Computed values

Q: What does PBEsol+D3(BJ) give for a trigonal ordered Mg0.5Zn0.5O(11-20) slab in P3m1 (4.9 Å thick film)?
A: The calculated Eg is 2.36 eV.
In experiments on Mg0.5Zn0.5O (alloy, P63mc), the band gap is 4.5 eV (film).

Q: What does DFT-PBE give for the (001) surface of InTaS2Se2 in P21/c (9.5 Å film) (remark: doubtful: the gap is so narrow that the bands may be crossed or inverted)?
A: The calculated Eg is 0.14 eV.

Q: What does DFT-PBEsol give for Ni3Sn2 in Pnma?
A: The calculated Eg is 0.00 eV.

Q: What does DFT-HSE06 give for an orthorhombic MgSiN2(010) slab in Pna21 (9.7 Å thick film)?
A: The calculated Eg is 4.14 eV.
Measurements on bulk MgSiN2 (wurtzite-type superstructure, orthorhombic, Pna21) find a band gap of 5.6 eV (powder, X-ray absorption and emission spectroscopy).

Q: What does rev-vdW-DF2 give for a free-standing 2D crystal of monoclinic ordered Hf0.75Zr0.25S2 in P2/m (thickness of 2 layers)?
A: The calculated Eg is 1.11 eV.

Task: estimate the PBE0@PBE result for GaAlO3 in R3c.
Answer: calculated Eg 6.05 eV
In experiments on GaAlO3 (alloy, R-3c), the band gap is 6.45 eV (film, XPS energy-loss onset).

Task: estimate the HSE06@PBE result for orthorhombic CsCNS in Pnma.
Answer: calculated Eg 5.53 eV

Q: What does HSE06@PBE give for rhombohedral CsICl2 in R-3m?
A: The calculated Eg is 3.17 eV.

Task: estimate the DFT-PBEsol result for an orthorhombic HfNbN2(001) slab in Pmmn (10.5 Å thick film).
Answer: calculated Eg 0.00 eV

Task: estimate the DFT-PBE result for a tetragonal SnSi2Ge3(100) slab in I-4m2 (H-passivated thin film, t = 4.1 Å).
Answer: calculated Eg 1.42 eV

Q: What does PBEsol+D3(BJ) give for trigonal ordered GaSe0.5S0.5 in P-3m1?
A: The calculated Eg is 1.10 eV.

Task: estimate the DFT-HSE06 result for cubic Mg3As2 in Pn-3m.
Answer: calculated Eg 1.43 eV
In experiments on Mg3As2 (cubic, Ia-3), the band gap is 2.6 eV.

Q: What does HSE06@PBE give for a free-standing 2D crystal of monoclinic BiSb3Se3Te3 in Cm (1 layer thick)?
A: The calculated Eg is 1.03 eV.

Q: What does DFT-r2SCAN give for monoclinic In2Ga3As3N2 in C2 (remark: doubtful: so small a gap may close between the k-points)?
A: The calculated Eg is 0.08 eV.

Task: estimate the HSE06@PBE result for Na2ClBr in R-3m.
Answer: calculated Eg 5.69 eV

Q: What does DFT-HSE06 give for La3Y3TaNbO14 in P1?
A: The calculated Eg is 4.68 eV.

Q: What does DFT (LDA) give for a rock salt GdN(001) slab (9.8 Å thick film)?
A: The calculated Eg is 0.00 eV.
Experiment gives GdN (Fm-3m) a band gap of 0.95 eV (film, 95 nm, optical absorption).

Task: estimate the vdW-DF-cx result for a free-standing 2D crystal of monoclinic Sn2GeSe6 in C2/m (1 layer thick).
Answer: calculated Eg 0.34 eV

Q: What does HSE06@PBE give for an orthorhombic CdHgZnTe3(010) slab in Imm2 (11.4 Å thick film)?
A: The calculated Eg is 1.56 eV.

Task: estimate the MS2 result for alpha-quartz SiO2 in P3221.
Answer: calculated Eg 6.05 eV
In the lab, it shows a band gap of 9.0 eV (quartz, approximate).

Q: What does rev-vdW-DF2 give for monoclinic TaSnS3Se in Pm?
A: The calculated Eg is 0.00 eV.

Task: estimate the r2SCAN+rVV10 result for a sheet of Sb2STe2 in R3m (3 layers).
Answer: calculated Eg 0.00 eV

Task: estimate the HSE06@PBE result for an orthorhombic ordered Ge0.5Si0.5O2(110) slab in C2221 (10.2 Å thick film).
Answer: calculated Eg 5.83 eV

Task: estimate the DFT-PBEsol result for monoclinic RuPtRh2Ni2 in C2/m.
Answer: calculated Eg 0.00 eV

Q: What does DFT (LDA) give for orthorhombic Cu2Ag4GaSn in Amm2?
A: The calculated Eg is 0.00 eV.

Task: estimate the DFT-HSE06 result for a trigonal Pb6S5Se(10-10) slab in P-3m1 (3.6 Å thick film) (remark: doubtful: the step to a band edge, which was taken from another method's bands, may not hold here).
Answer: calculated Eg 1.49 eV

Q: What does DFT-PBE give for the (11-20) surface of LiScS2 in P-6m2 (8.7 Å film)?
A: The calculated Eg is 1.60 eV.

Task: estimate the DFT-PBE result for tetragonal IrPdGe in P4/nmm.
Answer: calculated Eg 0.00 eV

Q: What does DFT (LDA) give for a FeSi-type RuGe(001) slab (7.3 Å thick film)?
A: The calculated Eg is 0.00 eV.
Experiment gives bulk RuGe (B20 cubic, P213) a band gap of 0.15 eV (ceramic, electrical resistivity).

Q: What does DFT-PBE give for a fluorite-type CoSi2(111) slab (18.3 Å thick film)?
A: The calculated Eg is 0.00 eV.

Task: estimate the DFT-PBE result for Ga4AlN5 in I-4.
Answer: calculated Eg 2.33 eV
Experimentally, Al0.2Ga0.8N (alloy, P63mc) has an optical gap of 3.88 eV (film, n-type, on sapphire, from transmission cut-off near 320 nm, nominal composition, optical transmission).

Q: What does HSE06@PBE give for a (100)-oriented surface of matlockite (PbFCl) in P4/nmm (6.1 Å thick film)?
A: The calculated Eg is 4.34 eV.
When bulk PbFCl (P4/nmm) is measured, the optical gap is 4.59 eV (single crystal, transmission edge).